compound & space group & case & experiment & method & remark & result \\
\hline
two-layer pseudowollastonite (calcium metasilicate) & - & +2% biaxial strain parallel to (001) & unstrained CaSiO3 (C2/c): volume 13.27 Å³/atom (diffraction) & PBEsol & - & atomic volume 13 A^3/atom \\
Co3Ge & I4/mmm & - & - & r2SCAN & doubtful & density 9.240 g/cm^3; mean nearest-neighbour distance 2.497 Å; cell parameter a 3.598 Å; c-axis lattice parameter 6.926 Å; average Co-site bond length (12 nearest neighbors) 2.513 Å \\
MgBiSbF12 & #1 & -1.5% biaxial strain parallel to (001) & - & PET-OMat-S+D3(BJ) (machine-learned potential) & - & atomic volume 14 A^3/atom \\
BeHg3S2Te2 & #160 & fixed BeCd3S2Te2 cell & - & optB86b-vdW & - & calculated energy band gap 0.0 eV \\
Cs2LiTlCl6 & #225 & +1% biaxial strain parallel to (001) & - & r2SCAN & - & total (electronic + ionic) dielectric constant 18 \\
ordered TiTa0.5Nb0.5Ge2As2 & #107 & - & - & HSE06 & - & compression modulus 145 GPa \\
ordered W0.6Mo0.4C & #187 & - & - & optB86b-vdW & - & atomic volume 10 A^3/atom \\
Y2HfNiCu2Al3 & #38 & - & - & HSE06 & - & calculated energy band gap 0.0 eV \\
base-centered orthorhombic (BCO) NiTi & - & -1% biaxial strain parallel to (001) & - & HSEsol & without LO-TO splitting & highest-frequency Γ mode without LO–TO splitting 275 1/cm \\
Be4CdS5 & I-4m2 & - & - & PBEsol+U & - & calculated energy band gap 2.7 eV \\
Zr2TaC2N & #139 & - & - & MACE-MPA-0 (machine-learned potential) & - & compression modulus 286 GPa \\
Ba2SrAs2 & #164 & -1.5% biaxial strain parallel to (0001) & - & HSE06 & - & lowest zone-centre optic mode frequency (negative when imaginary) 69.29 1/cm \\
Cd4Hg2S3Te2Se & Cm & - & - & PET-OMAD-S (machine-learned potential) & - & atomic volume 28 A^3/atom \\
thorium dioxide & #225 & - & volume 14.63 Å³/atom (diffraction) & PBEsol & - & atomic volume 14 A^3/atom \\
Ga2AlPAs2 & #119 & - & - & PBEsol & doubtful & mean electronic dielectric constant ε∞ 11.37; Tr(κL)/3 at 300 K 35.95 W/m·K; lattice thermal conductivity perpendicular to the c axis at 300 K 39.74 W/m·K; orientation-averaged phonon thermal conductivity at 300 K for isotopically pure material 36.75 W/m·K; polarization-averaged long-wavelength refractive index 3.372 \\
PtRh3 & #65 & fixed PtPd3 cell & - & LDA & without LO-TO splitting & highest-frequency Γ mode without LO–TO splitting 216 1/cm \\